Computed values

We ran DFT-LDA on AlScY6N8 [C2/m] and found that its volume per atom is 12.9 Å³/atom.
We ran PET-MAD-S 1.6 (machine-learned potential) on cadmium selenide (CdSe) [P63/mmc] and found that its volume per atom is 27.4 Å³/atom. Measurements on CdSe (P63mc) find a volume of 28.05 Å³/atom (diffraction).
When W2Ta2S7Se [P3m1] is calculated with PBE+D3(BJ), the volume per atom is 18.4 Å³/atom.
When CrB-type YbSi [Cmcm] is calculated with PET-OMat-S (machine-learned potential), the volume per atom is 20.6 Å³/atom.
When Sc2Ge2Te5 [P-3m1] is calculated with DFT-LDA, the volume per atom is 27.1 Å³/atom.
When ZnCd5S3Se3 [P3m1] (-0.5% biaxial strain in the (0001) plane) is calculated with DFT-LDA, the volume per atom is 24.3 Å³/atom.
When PbInAg7Au [Pm] is calculated with vdW-DF-C09, the volume per atom is 18.7 Å³/atom.
When Zr2Sr3O7 [I4/mmm] is calculated with r²SCAN, the volume per atom is 15.0 Å³/atom.
We ran r²SCAN on AlBN2 [R3m] and found that its volume per atom is 8.2 Å³/atom.
We ran GGA-PBEsol on AlScAs2 [Pnma] and found that its volume per atom is 19.1 Å³/atom.
We ran GGA-PBEsol on Ti3CN2 [Immm] (+1.2% biaxial strain in the (010) plane) and found that its volume per atom is 9.7 Å³/atom.
When Mn2La2O7 [Cmc21] is calculated with PBE+U, the volume per atom is 12.3 Å³/atom.